{"compound": "ZrGe3Si2N8", "space_group": "Pm", "method": "r2SCAN", "E_form [eV per atom]": -0.69}
{"compound": "MgZnO2", "space_group": "P3m1", "system": "P3m1 order with 33% unlike pairs", "method": "SCAN", "remark": "doubtful: it includes the strain energy of another functional's geometry", "E_form [eV per atom]": -2.30}
{"compound": "NiCu2Hg", "space_group": "P4/mmm", "method": "LDA", "E_form [eV per atom]": 0.06}
{"compound": "MgZn2O3", "space_group": "Cmc2_1", "method": "PBE+D3(BJ)", "remark": "doubtful: it includes the strain energy of another functional's geometry", "E_form [eV per atom]": -1.83}
{"compound": "Li2BaV2O7", "space_group": "Cmcm", "method": "PBE+U", "E_form [eV per atom]": -2.52}
{"compound": "TiMnSi2", "space_group": "P2_1", "method": "r2SCAN", "remark": "doubtful: it includes the strain energy of another functional's geometry", "E_form [eV per atom]": -0.33}
{"compound": "RbGdNb2O7", "space_group": "P4/mmm", "method": "PBE+U", "E_form [eV per atom]": -3.12}
{"compound": "15R-ZnS", "space_group": "R3m", "experiment": "ZnS (F-43m): formation enthalpy = -206.1 kJ/mol", "method": "LDA", "E_form [eV per atom]": -0.94}
{"compound": "Sr2ZrSnO6", "space_group": "Fm-3m", "method": "PBEsol", "E_form [eV per atom]": -2.84}
{"compound": "GaYN2", "space_group": "R3m", "method": "PBE", "E_form [eV per atom]": -0.82}
{"compound": "ZnSiN2", "space_group": "P-6m2", "method": "LDA", "E_form [eV per atom]": 0.08}
{"compound": "Hf2Ni3Ge", "space_group": "P6_3/mmc", "method": "PBE", "E_form [eV per atom]": -0.55}
{"compound": "Sc3In2N5", "space_group": "R-3m", "method": "PET-OMat-S (machine-learned potential)", "E_form [eV per atom]": -1.05}
{"compound": "VRu5Co4", "space_group": "P4/mmm", "method": "PBE", "remark": "doubtful: it includes the strain energy of another functional's geometry", "E_form [eV per atom]": 0.22}
{"compound": "Sn3N4", "space_group": "I-43d", "method": "PBE", "remark": "doubtful: it includes the strain energy of another functional's geometry", "E_form [eV per atom]": 0.37}
{"compound": "GaAlAs2", "space_group": "Cm", "system": "Cm order", "method": "PET-MAD-S 1.6+D3(BJ) (machine-learned potential)", "E_form [eV per atom]": -0.52}
{"compound": "Ag2HCl", "space_group": "R-3m", "method": "SevenNet-l3i5 (machine-learned potential)", "E_form [eV per atom]": 0.02}
{"compound": "Na3FeO3", "space_group": "P21/c", "method": "PBE+U", "E_form [eV per atom]": -1.72}
{"compound": "KLi2CuO2", "space_group": "I4mm", "method": "MACE-MPA-0 (machine-learned potential)", "E_form [eV per atom]": -1.40}
{"compound": "Ca2PbSnF8", "space_group": "P4mm", "method": "SevenNet-0+D3(BJ) (machine-learned potential)", "E_form [eV per atom]": -2.99}
{"compound": "YAlO3", "space_group": "R-3", "experiment": "YAlO3 (perovskite, Pnma): formation enthalpy = -1813.4 kJ/mol, or -3.7589 eV/atom (298 K)", "method": "MACE-MPA-0+D3(BJ) (machine-learned potential)", "E_form [eV per atom]": -3.41}
{"compound": "Sc2Ge2Te5", "space_group": "P-3m1", "method": "rev-vdW-DF2", "E_form [eV per atom]": -0.70}
{"compound": "WZrSeTe3", "space_group": "P3m1", "method": "PBE", "remark": "doubtful: it includes the strain energy of another functional's geometry", "E_form [eV per atom]": -0.52}
{"compound": "Ga4PAs2Sb", "space_group": "Cm", "method": "optB86b-vdW", "remark": "doubtful: it includes the strain energy of another functional's geometry", "E_form [eV per atom]": -0.25}